crystal & symmetry & system & theory & remark & result & experimental value \\
\hline
ilmenite-type zinc metatitanate & - & +2.4% biaxial strain in the (11-20) plane, other dimensions held & rigid-ion Morse (force field) & - & E$_{strain}$ 12.74 meV per atom; mean biaxial stress (tension positive) 7.557 GPa & - \\
alpha-lead tin tetrafluoride & - & - & rVV10 & - & calculated VBM–CBM gap 3.3 eV & PbSnF4 (fluorite, Fm-3m): band gap 3.5 eV (quenched to room temperature) \\
Ga$_{2}$PN & P$\bar{4}$m2 & at 2 GPa & GGA-PBE & - & mean atomic volume 16 Å3/atom & - \\
Ge$_{2}$As$_{2}$Te$_{5}$ & P$\bar{3}$m1 & +1.5% uniaxial strain along [11-20] & HSE06@PBE & doubtful: the k-points may have missed a band edge, or a crossing of bands & calculated VBM–CBM gap 0.5 eV & - \\
GeSe & - & sheet & GGA-PBEsol & - & mean 2D Young's modulus 36.38 N/m & - \\
Ga4TeSeS2 & Pm & - & HSE06@PBE & - & calculated VBM–CBM gap 2.0 eV & - \\
LaAlO3 & Imma & +2.4% biaxial strain in the (001) plane & r2SCAN+D4 & doubtful & hole conductivity effective mass (directional harmonic mean) 1.643 m₀ & - \\
PbMo$_{6}$S$_{8}$ & R$\bar{3}$ & +3% biaxial strain in the (0001) plane, other dimensions held & LDA & doubtful & density of states within about 0.4 eV of the Fermi energy 0.498 states/eV per atom & - \\
Mg$_{2}$CuAuSi$_{2}$ & F222 & - & AM05 & doubtful: it includes the strain energy of another functional's geometry & ΔE$_{f}$ 0.0 eV atom⁻¹ & - \\
Pt3TeSSe4 & Cm & - & r²SCAN & - & density of states within about 0.2 eV of the Fermi energy 0.131 states/eV per atom & - \\
Al$_{2}$Mn$_{2}$SrO$_{7}$ & C2/c & - & PBE+U & - & mean atomic volume 15 Å3/atom & - \\
Ni$_{9}$PtPdMn & P4mm & - & GGA-PBE & - & calculated VBM–CBM gap 0.0 eV & - \\
Ta$_{2}$Se$_{8}$I & I422 & -0.8% biaxial strain in the (001) plane & GGA-PBE & - & strain along the (001) plane normal 0.084 % & - \\
LiNbO3-type nickel titanium trioxide & - & - & revPBE & - & net spin moment 0.0 Bohr magnetons per atom & NiTiO3 (R-3): saturation moment per atom 0.446 μB (in a saturating field, 1.5 K, pulsed-field magnetisation) \\
Sr2OCl2 & Cmmm & on the lattice of Ba2OCl2 & HSE06@PBE & - & calculated E$_{g}$^dir 4.849 eV & - \\
ordered Sn$_{0.5}$Si$_{0.5}$O$_{2}$ & Cmmm & -2% biaxial strain in the (001) plane & GGA-PBEsol & - & lattice parameter a 6.150 Å; unit-cell edge length b 6.308 Å; c-axis length 2.999 Å; theoretical density 6.017 g/cm³; mean nearest-neighbor separation 1.823 Å; min. O–1NN distance 1.726 Å & - \\
Ni$_{6}$Ir$_{2}$GeSi$_{7}$ & Pm & +0.5% biaxial strain in the (001) plane & r²SCAN & - & distance from iridium to the furthest atom in its first coordination sphere 2.887 Å; strain along the (001) plane normal -0.512 % & - \\
Na3AsSe3 & P213 & +2.4% biaxial strain in the (001) plane, other dimensions held & HSE03 & doubtful: the k-points may have missed a band edge, or a crossing of bands & calculated E$_{g}$^dir 2.779 eV & - \\
FeCo2Ni & P4mm & - & EAM (force field) & - & mean atomic volume 11 Å3/atom & - \\
In$_{3}$P$_{2}$As & Cm & Cm order with 50% unlike pairs & PBEsol+D3 & - & mean atomic volume 26 Å3/atom & - \\
TiZrBa$_{2}$O$_{6}$ & Fm$\bar{3}$m & at 2.5 GPa & r²SCAN & - & mean atomic volume 14 Å3/atom & - \\
zinc blende cadmium monosulfide & F$\bar{4}$3m & +2% uniaxial strain along [111] & GGA-PBE & - & lattice parameter a 5.933 Å; theoretical density 4.597 g/cm³; mean nearest-neighbor separation 2.566 Å; min. S–1NN distance 2.566 Å; distance from sulfur to the furthest atom in its first coordination sphere 2.578 Å; strain averaged over the two transverse directions -0.574 % & unstrained CdS (cubic, F-43m): a = 5.82 Å (X-ray diffraction); unstrained CdS (zincblende, F-43m): density 4.87 g/cm³ (300 K) \\
FeB-type MnB & Pnma & - & GGA-PBEsol & - & ΔE$_{f}$ -0.6 eV atom⁻¹ & formation enthalpy -75.3 kJ/mol (298 K) \\
B2 ScAl & Pm-3m & +4.5% biaxial strain in the (111) plane & PET-OMAD-S (machine-learned potential) & - & lowest optical phonon frequency at Γ (imaginary shown as negative) 237.8 cm^-1 & - \\
AlNO$_{4}$ & P3$_{2}$21 & - & GGA-PBEsol & - & lowest optical phonon frequency at Γ (imaginary shown as negative) 87.66 cm^-1; average high-frequency dielectric constant 3.003; long-wavelength index of refraction (isotropic average) 1.733; birefringence Δn (n$_{e}$ − n$_{o}$) 0.029 & - \\
Al$_{2}$Ni$_{3}$O$_{6}$ & Pnnm & - & PBE+U & - & net spin moment 0.0 Bohr magnetons per atom & - \\
Al1 Bi2 La1 O6 & Pmn2$_1$ & - & GGA-PBEsol & - & ΔE$_{f}$ -2.1 eV atom⁻¹ & - \\
Bi$_{2}$AuTl & P4/mmm & - & PET-OMAD-S (machine-learned potential) & - & mean atomic volume 26 Å3/atom & - \\
Sn$_{2}$GeSi$_{3}$N$_{8}$ & Pm & +0.75% biaxial strain in the (001) plane & GGA-PBEsol & - & lattice parameter a 7.978 Å; unit-cell edge length b 3.119 Å; c-axis length 7.970 Å; theoretical density 4.781 g/cm³; mean nearest-neighbor separation 1.803 Å; min. Ge–1NN distance 1.811 Å & - \\
SnHfO$_{4}$ & R$\bar{3}$m & on the lattice of HfTiO4 & GGA-PBEsol & - & mean nearest-neighbor separation 2.110 Å; mean distance between the tin site and the 8 closest atoms 2.125 Å & - \\
SnAsSe$_{3}$ & - & sheet, +4.8% uniaxial strain in its plane, at right angles to a shortest lattice vector & HSE03 & - & ionization potential 5.5 eV & - \\
SiC$_{7}$ & P$\bar{4}$3m & +1.6% biaxial strain in the (001) plane & GGA-PBE & - & E$_{strain}$ 8.489 meV per atom; mean biaxial stress (tension positive) 11.99 GPa & - \\